| compound | space group | theory | mean atomic volume [Å³ per atom] | expt. |
|---|---|---|---|---|
| Ru2Ba7O12 | P21 | r2SCAN meta-GGA | 17.7 | - |
| Ca4HfTi3Si4O20 | P-1 | PBE0 | 11.8 | - |
| WMgCaBaN4 | P21/c | r2SCAN meta-GGA | 15.9 | - |
| Ta2SrO6 | P-31m | HSEsol | 14.1 | Ta2SrO6 (Pnma): volume 13.12 Å³/atom (diffraction) |
| zinc-blende HgSe | F-43m | r2SCAN+D4 | 29.2 | volume 27.98 Å³/atom (diffraction) |
| GaLaLi2Se4 | I-42m | HSE06 hybrid DFT | 22.9 | - |
| SnSr2O4 | Cmce | r2SCAN meta-GGA | 14.9 | - |
| CuLiGe2Te3 | Cm | HSE06 hybrid DFT | 24.6 | - |